First-principles data

DFT (PBEsol) predicts that wurtzite ZnTe has a volume of 27.9 A^3/atom. Experiment gives it a volume of 27.59 Å³/atom (diffraction).
DFT-LDA predicts that a B2 VMn(110) slab (10.2 Å film) (remark: doubtful) has an electron work function of 5.05 eV.
revPBE predicts that an orthorhombic WP$_2$(010) slab (11.1 Å film) (remark: doubtful: it includes the strain energy of another functional's geometry) has a surface energy σ of 1.23 J/m².
optB86b-vdW gives an ultrathin sheet of rhombohedral BiSbTe$_3$ [R3m, #160] (1 layer) a calculated band gap E$_g$ of 0.77 eV.
DFT-LDA gives a neutral Mn-site vacancy in cubic intermetallic MnPd [Pm-3m, #221] (32-atom cell) a net magnetic moment of the simulation cell (spin only) of 4.201 Bohr magnetons and a largest local magnetic moment (spin contribution) of 3.581 Bohr magnetons.
DFT-LDA predicts that the (010) surface of CdAs [Pbca] (7.8 Å film) has a calculated minimum direct band gap of 0.703 eV.
DFT (PBEsol) gives a tetragonal zirconium sulfide ZrS(001) slab [P4/nmm, #129] (5.4 Å film) (remark: doubtful: it includes the strain energy of another functional's geometry) a surface energy σ of 0.48 J/m².
DFT (PBEsol) predicts that the (111) surface of Au [Fm-3m] (11.8 Å film) has a ⟨d$_{NN}$⟩ of 2.872 Å, a slab thickness between the outermost nuclei of 9.383 Å and a shortest interatomic distance of 2.865 Å.